Computed values

Task: estimate the r2SCAN result for L12 FePd<sub>3</sub>.
Answer: heat of formation -0.16 eV/atom
In the lab, FePd3 (Pm-3m) shows a formation enthalpy of -63.99 kJ/mol (high-temperature direct synthesis calorimetry).

Q: What does AM05 give for Cr<sub>4</sub>Zn<sub>2</sub>CAs in #164?
A: The calculated bandgap is 0.00 eV.

Q: What does r2SCAN+D3(BJ) give for NbMo<sub>3</sub>S<sub>2</sub>Se<sub>6</sub> in #187?
A: The mean atomic volume is 20.2 A^3/atom.

Q: What does r2SCAN give for strontium pyrotantalate (Sr<sub>2</sub>Ta<sub>2</sub>O<sub>7</sub>) in #36 (+1% biaxial strain in the (001) plane)?
A: The average electron effective mass is 0.77 mₑ.